According to PET-OMAD-S (machine-learned potential), CsNaClI (R3m, No. 160) has a C44 of 8.96 GPa, a Poisson's ratio (Voigt–Reuss–Hill average) of 0.350, an isotropic aggregate V_P of 2.370 km/s, a transverse elastic wave velocity in the polycrystal of 1.139 km/s and a Debye temperature Θ_D from the average sound velocity of 115.1 K.
At the PBEsol level, Co3PdSi8 (Cmmm, No. 65) shows a volume per atom of 13.2 A^3/atom.
At the WC level, ordered Hf0.25Ti0.75Si (P2_1/m, No. 11) (ε_biax = +3% in the (001) plane, all other strains zero) shows a DOS near E_F (about ±0.4 eV) of 0.451 states/eV per atom.
At the r2SCAN level, fluorite-type cobalt disilicide (Fm-3m, No. 225) (5 GPa) shows a volume per atom of 12.2 A^3/atom. In the lab, CoSi2 (Fm-3m) at ambient pressure shows a volume of 12.87 Å³/atom (diffraction).
According to WC, Cs2TaNbO6 (Pmm2, No. 25) (ε_biax = -3.6% in the (001) plane, all other strains zero) has a calculated min. direct gap of 2.650 eV.
At the SevenNet-l3i5 (machine-learned potential) level, TaNiIn2 (I4/mmm, No. 139) (remark: without LO-TO splitting) shows a highest-frequency Γ mode without LO–TO splitting of 172 1/cm.
According to PBEsol, Zn3HgS3Se (Pm, No. 6) has an electron band mass of 0.10 m0.
At the HSE06 level, zinc-blende SiGe (F-43m) shows a calculated energy band gap of 1.19 eV. As measured, Si0.5Ge0.5 (alloy, amorphous) has an optical gap of 1.45 eV (film, hydrogenated a-Si,Ge:H, about 50 at.% Ge, glow discharge, Tauc plot).
According to SevenNet-l3i5 (machine-learned potential), aluminum arsenate (P3_221, No. 154) has a C44 of 32.09 GPa, a Poisson's ratio (Voigt–Reuss–Hill average) of 0.188, an isotropic aggregate V_P of 4.457 km/s, a transverse elastic wave velocity in the polycrystal of 2.762 km/s and a Debye temperature Θ_D from the average sound velocity of 371.8 K.
At the HSE06@PBE level, KLaHf2O6 (C2/m, No. 12) shows a calculated energy band gap of 5.28 eV.
According to PBE, rock-salt chromium nitride (Fm-3m, No. 225) (remark: not the ground state; doubtful; without LO-TO splitting) has a highest-frequency Γ mode without LO–TO splitting of 184 1/cm. Measurements on CrN (Fm-3m) find a highest zone-centre phonon of 403 cm⁻¹ (film, 300 K, far-infrared ellipsometry).
According to PBEsol, zircon-type scandium phosphate (+1.5% strain along [110], no Poisson relaxation) has an E_strain of 1.127 meV per atom and a uniaxial stress σ (positive in tension) of 2.882 GPa.